{"formula": "Pb2Zn2SeTe3", "sg": "P-4m2, no. 115", "xc": "r2SCAN meta-GGA", "volume [Å³/atom]": 35}
{"formula": "La2Zr2O7", "sg": "C2/m", "case": "+3% biaxial strain in the (001) plane", "experiment": "unstrained La2Zr2O7 (Fd-3m): volume = 14.35 Å³/atom (diffraction)", "xc": "HSE06 hybrid DFT", "volume [Å³/atom]": 19}
{"formula": "Sc4Ta2O11", "sg": "P-1, no. 2", "xc": "DFT (PBEsol)", "volume [Å³/atom]": 11}
{"formula": "HfTaNbN3", "sg": "P3m1, no. 156", "xc": "PET-OMat-S (machine-learned potential)", "volume [Å³/atom]": 11}
{"formula": "Cr2NiAu", "sg": "P4/mmm, no. 123", "xc": "PET-OMat-S (machine-learned potential)", "volume [Å³/atom]": 13}
{"formula": "K2AgYb3S6", "sg": "C2/m, no. 12", "xc": "r2SCAN meta-GGA", "remark": "doubtful", "volume [Å³/atom]": 24}
{"formula": "SrCaPd2Sn4Si2", "sg": "C2, no. 5", "xc": "DFT (PBEsol)", "volume [Å³/atom]": 23}
{"formula": "Sc3NiGa3Ge2", "sg": "P-62m, no. 189", "xc": "r2SCAN meta-GGA", "volume [Å³/atom]": 17}
{"formula": "barium borate", "sg": "R3c, no. 161", "experiment": "volume = 13.75 Å³/atom (98 K, diffraction)", "xc": "r2SCAN meta-GGA", "volume [Å³/atom]": 14}
{"formula": "cubic pyrochlore scandium pyrogermanate", "xc": "r2SCAN meta-GGA", "volume [Å³/atom]": 10}
{"formula": "SrSnO2Br2", "sg": "P4mm, no. 99", "xc": "rev-vdW-DF2", "volume [Å³/atom]": 21}
{"formula": "Pt3Zn4", "sg": "R-3m, no. 166", "xc": "HISS", "volume [Å³/atom]": 15}
{"formula": "C18H16Cl2N4O2Se2", "sg": "P-1, no. 2", "xc": "rVV10", "volume [Å³/atom]": 11}
{"formula": "WMoS4", "sg": "Cm, no. 8", "xc": "vdW-DF-cx", "volume [Å³/atom]": 18}
{"formula": "CdBH5", "sg": "C2/c, no. 15", "xc": "HSE06 hybrid DFT", "volume [Å³/atom]": 10}
{"formula": "W2Sn3SSe9", "sg": "P3m1", "xc": "r2SCAN+rVV10", "volume [Å³/atom]": 24}